Calculated properties

DFT-PBE predicts that monoclinic titanium monoxide (-2% biaxial strain parallel to (001)) has a lattice constant a of 9.145 Å, a b-axis lattice constant of 4.085 Å, a unit cell dimension c of 5.933 Å, a density of 5.009 g cm⁻³, a mean nearest-neighbour distance of 2.029 Å and a shortest O–neighbor distance in the first coordination shell of 2.000 Å. Measurements on TiO (C2/m) find a = 9.34 Å (diffraction, on the paper's own axes). Measurements on unstrained TiO (α, monoclinic, C2/m) find a density of 4.93 g/cm³ (theoretical density).

DFT-PBE gives orthorhombic CoTaSi₂ in Pnma a lattice constant a of 6.494 Å, a b-axis lattice constant of 3.822 Å and a unit cell dimension c of 8.823 Å.

DFT (r2SCAN) predicts that cubic SrSnO3 in Pm-3m has a lattice constant a of 4.067 Å, a density of 6.278 g cm⁻³, a mean nearest-neighbour distance of 2.202 Å and a minimum pair distance r_min around Sn sites of 2.033 Å. Measurements on SrSnO3 (perovskite, Pnma) find a density of 6.434 g/cm³ (from unit-cell volume).

DFT-PBE gives hexagonal NdCr₄B in P6/mmm a lattice constant a of 5.231 Å and a unit cell dimension c of 7.069 Å.

DFT-PBEsol predicts that Ga2Al2SbAs3 in Amm2 (+0.75% uniaxial strain along [010]) has a lattice constant a of 4.091 Å, a b-axis lattice constant of 8.252 Å, a unit cell dimension c of 11.53 Å, a density of 4.607 g cm⁻³, a mean nearest-neighbour distance of 2.484 Å and a shortest Sb–neighbor distance in the first coordination shell of 2.586 Å.

PBE+U gives tetragonal MnAs₂O₄ in P4₂/mbc a lattice constant a of 8.758 Å and a unit cell dimension c of 5.865 Å.

DFT-PBE gives cubic Al₃GaP₄ in P4̄3m (+0.8% biaxial strain parallel to (111)) a lattice constant a of 5.528 Å, a density of 2.699 g cm⁻³, a mean nearest-neighbour distance of 2.385 Å, a shortest P–neighbor distance in the first coordination shell of 2.383 Å, a distance from P to its farthest first-shell neighbor of 2.404 Å and a lattice strain perpendicular to the (111) planes of -0.353 %.

PBE+U gives Ag3V2CrO6 in C2/m a lattice constant a of 12.68 Å, a b-axis lattice constant of 3.064 Å, a unit cell dimension c of 9.440 Å and a cell angle beta (conventional cell) of 122.9 degrees.

DFT-PBEsol gives monoclinic TaNO in C2/m (-0.8% strain applied along the [001] axis) a lattice constant a of 13.06 Å, a b-axis lattice constant of 3.871 Å, a unit cell dimension c of 6.645 Å, a density of 8.722 g cm⁻³, a mean nearest-neighbour distance of 1.945 Å and a shortest N–neighbor distance in the first coordination shell of 1.921 Å. Experimentally, TaNO (C2/m) has a = 12.931, b = 3.874, c = 6.698 Å (powder X-ray diffraction, on the paper's own axes).

DFT-PBE gives tetragonal Pt₂Ni₂GeSi₃ in P4mm (+2% biaxial strain parallel to (001)) a lattice constant a of 3.425 Å, a unit cell dimension c of 9.689 Å, a density of 9.705 g cm⁻³, a mean nearest-neighbour distance of 2.331 Å, a shortest Pt–neighbor distance in the first coordination shell of 2.386 Å and a distance from Pt to its farthest first-shell neighbor of 2.989 Å.

DFT-PBEsol predicts that orthorhombic FeCo₃PtNi₃ in Pmm2 has a lattice constant a of 2.539 Å, a b-axis lattice constant of 8.087 Å, a unit cell dimension c of 4.371 Å, a density of 11.17 g cm⁻³, a mean nearest-neighbour distance of 2.450 Å and a shortest Co–neighbor distance in the first coordination shell of 2.418 Å.

DFT-PBEsol predicts that tetragonal HfTiO₄ (hafnium titanate) in P4̄2₁m (-1.2% biaxial strain parallel to (001)) has a lattice constant a of 4.655 Å, a unit cell dimension c of 6.207 Å, a density of 7.171 g cm⁻³, a mean nearest-neighbour distance of 1.966 Å, a shortest O–neighbor distance in the first coordination shell of 1.943 Å and a distance from O to its farthest first-shell neighbor of 2.078 Å. As measured, unstrained HfTiO4 (Pbcn) has a density of 7.21 g/cm³.